{"compound": "rhombohedral MnSnCl6", "space_group": "R3, rhombohedral", "system": "+3% (0001) biaxial strain", "method": "rev-vdW-DF2", "max. atomic spin moment ms [Bohr magnetons]": 4.410, "E_strained − E_unstrained [meV atom⁻¹]": 6.619, "mean in-plane stress (negative in compression) [GPa]": 1.544}
{"compound": "spinel CdCr2S4", "space_group": "Fd-3m", "method": "LDA+U", "max. atomic spin moment ms [Bohr magnetons]": 2.843, "observed": "ordered moment = 3 μB (normal cubic spinel, single crystal, for Cr, 2 K, SQUID magnetometry)"}
{"compound": "hexagonal CaCo2Ga3Al6", "space_group": "P6/mmm, hexagonal", "method": "DFT-PBE", "max. atomic spin moment ms [Bohr magnetons]": 0.000}
{"compound": "Rb2MnO2", "space_group": "Pbcn", "method": "PBE+U", "max. atomic spin moment ms [Bohr magnetons]": 4.480}